DFT results

| Compound | Symmetry | Theory | Volume per atom [Å³/atom] | expt. |
|---|---|---|---|---|
| B33 ZrNi | Cmcm, #63 | SevenNet-0 (machine-learned potential) | 17 | volume 16.65 Å³/atom (diffraction) |
| InGaPSb | R3m | PBEsol | 27 | - |
| Ag | - | PET-MAD-S 1.6 (machine-learned potential) | 17 | volume 17.05 Å³/atom (293 K, diffraction) |
| Nb6AlGa | Pm-3, #200 | r²SCAN | 17 | - |
| BaSr4 | R-3m, #166 | PBEsol | 53 | - |
| CrFeTe2 | P-3m1 | SevenNet-0 (machine-learned potential) | 20 | - |
| CdHgSeTe | P3m1, #156 | PBE | 33 | - |
| WSeS | C2/m, #12 | SevenNet-0+D3(BJ) (machine-learned potential) | 19 | - |